Simulation summary

formula, symmetry, system, functional, remark, result, measured
alpha-cerium dicarbide, -, -, r2SCAN meta-GGA, -, mean atomic volume 15.5 A^3/atom, volume = 16.21 Å³/atom (diffraction)
orthorhombic bismuth zinc oxyborate (Bi2ZnB2O7), Pba2, -, HSEsol, "of the electrons alone, at long wavelengths", real part of the refractive index 2.02; birefringence 0.0632, -
monoclinic CoLi3MnNiO6, C2, -, DFT-LDA, the highest polar mode's, ωTO(Γ) 594 cm-1, -
CuAl2-type diiron boride, -, -, r2SCAN0, -, Fe spin moment 3.15 Bohr magnetons, "ordered moment = 1.9 μB (tetragonal CuAl2-type, for Fe)"
natalyite (NaO6Si2V), -, -, HSE06 hybrid DFT, in its own antiferromagnetic order, net magnetization 0.00 μB per atom, -
Mo5Ge3, P63/mcm, -, vdW-DF2, -, mean atomic volume 16.6 A^3/atom, -
Cs2W3O9(TeO3), P63, -, revPBE, "of the electrons alone, at long wavelengths", real part of the refractive index 2.00; birefringence 0.221, -
cubic spinel cadmium chromite, -, r2SCAN+U relaxed structure, HSE06 hybrid DFT, "on the structure from r²SCAN+U, of the electrons alone, at long wavelengths", real part of the refractive index 2.11; birefringence 0.000, -